Formula  Symmetry  Method  Result  measured
Ca₇Sb₃ON  Cmcm  r²SCAN+rVV10  ρ 3.87 g/cm3; energy above the lowest-energy combination of other phases 3 meV atom⁻¹; cohesive energy per atom 4.28 eV atom⁻¹  -
titanite-type CaSi₂O₅  -  r²SCAN  magnetic moment 0.00 Bohr magnetons per atom  -
palmierite-type Ba₃Nb₂O₈  -  GGA-PBE  E_form -2.92 eV atom⁻¹  -
calcium molybdate (CaMoO₄)  P4/nbm  r²SCAN  shear modulus μ 40 GPa; Young's modulus 103 GPa  CaMoO4 (I41/a): Young's modulus 103 GPa; CaMoO4 (tetragonal, I41/a): shear modulus 40 GPa (single crystal, 298 K, Hill average of single-crystal constants, adiabatic, ultrasonic pulse)
PtCuB  Fddd  r²SCAN  bulk modulus K 151 GPa  -
KCdP  P4/nmm  r²SCAN  mean atomic volume 25.8 Å³ per atom  -
MgB₂C₂  Imm2  r²SCAN  magnetic moment 0.00 Bohr magnetons per atom  -
La2Rh3Sn5  Ibam  GGA-PBE  mean atomic volume 23.1 Å³ per atom  volume 22.12 Å³/atom (diffraction)
KMn4Sb3  P4/mmm  r²SCAN  ρ 4.84 g/cm3; energy above the lowest-energy combination of other phases -2 meV atom⁻¹; cohesive energy per atom 3.01 eV atom⁻¹  -
PtTa₂S₆  C2/m  r²SCAN  ρ 6.32 g/cm3; energy above the lowest-energy combination of other phases 6 meV atom⁻¹; cohesive energy per atom 5.36 eV atom⁻¹; density of states at the Fermi level 0.11 per eV per atom  -
TlMn₃AlO₈  R3m  HSE  calculated smallest direct band-gap energy E_g,dir 3.22 eV  -
NaAl(CO₃)₂  R3̄  r²SCAN+rVV10  ρ 2.97 g/cm3; energy above the lowest-energy combination of other phases -90 meV atom⁻¹; cohesive energy per atom 5.87 eV atom⁻¹  -
LiTiRuGa  F-43m  r²SCAN  mean atomic volume 13.9 Å³ per atom  -
HfMnSi  P6̄2m  r²SCAN  ρ 9.21 g/cm3; cohesive energy per atom 5.47 eV atom⁻¹; density of states at the Fermi level 0.346 per eV per atom  -
monoclinic fergusonite lutetium niobate  -  HSE  E_form -3.25 eV atom⁻¹  -
SrPd₂Au₃  P6/mmm  r²SCAN  ρ 12.25 g/cm3; energy above the lowest-energy combination of other phases -5 meV atom⁻¹; cohesive energy per atom 3.92 eV atom⁻¹; density of states at the Fermi level 0.26 per eV per atom  -